{"formula": "rhombohedral VCu3TeS3", "sg": "R3m", "xc": "HSE", "computed energy band gap [eV]": 1.6}
{"formula": "tetragonal Cu2Pd9Te", "sg": "P4/mmm", "xc": "r²SCAN", "computed energy band gap [eV]": 0.0}
{"formula": "monoclinic Sn5PbBr12", "sg": "C2/m", "xc": "r2SCAN+rVV10", "computed energy band gap [eV]": 2.2}
{"formula": "HgVTeO6", "sg": "C2/c", "xc": "HSE", "computed energy band gap [eV]": 2.9}
{"formula": "Ca2Ag2Ga3", "sg": "C2/m", "xc": "r²SCAN", "computed energy band gap [eV]": 0.0}
{"formula": "monoclinic Cu4Ba3As4", "sg": "C2/m", "xc": "r²SCAN", "computed energy band gap [eV]": 0.0}
{"formula": "trigonal ScBaLiF6", "sg": "P-31c", "xc": "HSE", "computed energy band gap [eV]": 9.4}
{"formula": "CrTiVO6", "sg": "P42nm", "xc": "HSE", "computed energy band gap [eV]": 1.8}
{"formula": "triclinic FrSbBrF3", "sg": "P-1", "xc": "HSE", "computed energy band gap [eV]": 4.9}
{"formula": "LiBaP", "sg": "P-6m2", "xc": "HSE", "computed energy band gap [eV]": 1.4}
{"formula": "tetragonal Pa2Na2O5Cl2", "sg": "I4/mmm", "xc": "HSE", "computed energy band gap [eV]": 4.7}
{"formula": "BaCa2Pt", "sg": "Cmcm", "xc": "r²SCAN", "computed energy band gap [eV]": 0.0}
{"formula": "monoclinic Er2HoCeN4", "sg": "P2/m", "xc": "HSE", "remark": "4f levels left out", "computed energy band gap [eV]": 0.0}
{"formula": "orthorhombic BaBr2·H2O", "sg": "Pnma", "xc": "HSE", "computed energy band gap [eV]": 5.7}
{"formula": "rhombohedral NbBiBa2O6", "sg": "R-3", "xc": "GW (G₀W₀@r2SCAN)", "computed energy band gap [eV]": 3.4, "observed": "NbBiBa2O6 (double perovskite, R-3): band gap = 2.8 eV (film, 300 K, UV-vis-NIR absorption)"}
{"formula": "orthorhombic Ti2LiN3", "sg": "Immm", "xc": "HSE", "computed energy band gap [eV]": 1.0}
{"formula": "monoclinic InCsSe2", "sg": "C2/c", "xc": "HSE", "computed energy band gap [eV]": 2.7, "observed": "InCsSe2 (phase not stated): band gap = 2.81 eV"}
{"formula": "RbK2LaCl6", "sg": "R3", "xc": "HSE", "computed energy band gap [eV]": 6.8}
{"formula": "CuSnBr3", "sg": "C2/m", "xc": "HSE", "computed energy band gap [eV]": 2.6}
{"formula": "LiMn2F7", "sg": "C2/c", "xc": "r2SCAN+U", "computed energy band gap [eV]": 1.6}
{"formula": "trigonal PuTlKBr6", "sg": "P-31c", "xc": "HSE", "computed energy band gap [eV]": 1.5}
{"formula": "monoclinic Nb4Zr", "sg": "C2/m", "xc": "r²SCAN", "computed energy band gap [eV]": 0.0}
{"formula": "perovskite ZrCaS3", "sg": "Pnma", "xc": "GW (G₀W₀@r2SCAN)", "computed energy band gap [eV]": 2.3}
{"formula": "monoclinic ZrScC", "sg": "C2/m", "xc": "r²SCAN", "computed energy band gap [eV]": 0.0}